| compound | symmetry | case | functional | theoretical VBM–CBM gap [eV] | experiment |
|---|---|---|---|---|---|
| Y4ZnSi3 | P4/mmm | - | mBEEF | 0.00 | - |
| NbS2 | R-3m | at 1.5 GPa | rVV10 | 0.00 | NbS2 (P63/mmc) at ambient pressure: band gap 0 eV (a metal, no gap) |